Crystal; Space group; Case; Functional; Volume per atom [Å^3/atom]; experimental value
TeSe2; C2, no. 5; -; rVV10; 29.2; -
AlLiC4N4; P-43m, no. 215; -; WC; 21.3; -
Ti2Sn; P63/mmc; -1.5% uniaxial strain along [11-20]; PBEsol; 17.6; unstrained Ti2Sn (P63/mmc): volume 17.81 Å³/atom (diffraction)
PbPd6Sb; C2/m, no. 12; P4/mmm order; MACE-MPA-0 (machine-learned potential); 17.2; -
W3Cr3Ge2; R32, no. 155; -; MACE-MPA-0 (machine-learned potential); 13.7; -
Y4Sb3Bi; Cmmm, no. 65; -; r2SCAN; 30.4; -
ZnCdMg2S4; Cm, no. 8; at 1.5 GPa; PBEsol; 21.6; -
cubic strontium stannate; -; +3% biaxial strain in the (111) plane; CHGNet 0.3.0 (machine-learned potential); 14.4; unstrained SrSnO3 (Pnma): volume 13.13 Å³/atom (diffraction)